First-principles data

* Ta3NbW4 [P4/mmm]: r²SCAN density of states within about 0.2 eV of the Fermi level 0.698 states/eV per atom
* CoNiSn2 [P-3m1]: r²SCAN phonon-limited resistivity at 300 K 9.5 μΩ cm
* Cu3Au-type MnPt3: GGA-PBEsol volume 14.5 Å³/atom; vs observed: volume = 14.80 Å³/atom (diffraction)
* ilmenite CdSnO3 [R-3], uniaxial [11-20] strain of +1.5%, laterally clamped: DD-r²SCANH calculated smallest direct gap 3.684 eV; vs observed: unstrained CdSnO3 (ilmenite, R-3): band gap = 3.07 eV
* Ca2PdAu [Amm2]: HSE (remark: doubtful: it includes the strain energy of another functional's geometry) formation energy -0.77 eV/atom
* VRuIrGa [F-43m]: GGA-PBEsol bulk modulus 262 GPa
* Ta2Nb3VN6 [P-6m2]: PET-OMat-S (machine-learned potential) lowest optical phonon at the zone centre (negative if imaginary) 63.76 cm⁻¹
* As2O2Se [I4/mmm]: DFT-LDA formation energy -0.72 eV/atom
* Al3P2As [I-4m2]: DFT-LDA volume 21.0 Å³/atom
* TaWMo2N4 [P-3m1]: SevenNet-0 (machine-learned potential) lowest optical phonon at the zone centre (negative if imaginary) 47.77 cm⁻¹
* CaRuGa2 [P4/mmm]: GGA-PBEsol resistivity times mean free path, ρλ (mean over directions) 18.05 10⁻¹⁶ Ω m², resistivity times mean free path, ρλ (in the basal plane) 18.15 10⁻¹⁶ Ω m², resistivity times mean free path, ρλ (along c) 17.86 10⁻¹⁶ Ω m², Poisson's ratio (Hill average) 0.247, longitudinal speed of sound in a polycrystal 5.051 km/s, transverse speed of sound in a polycrystal 2.926 km/s
* Nb [Fddd], under an applied pressure of 9 GPa: optB88-vdW density of states within about 0.2 eV of the Fermi level 1.066 states/eV per atom, mean Fermi velocity 5.864 10⁵ m/s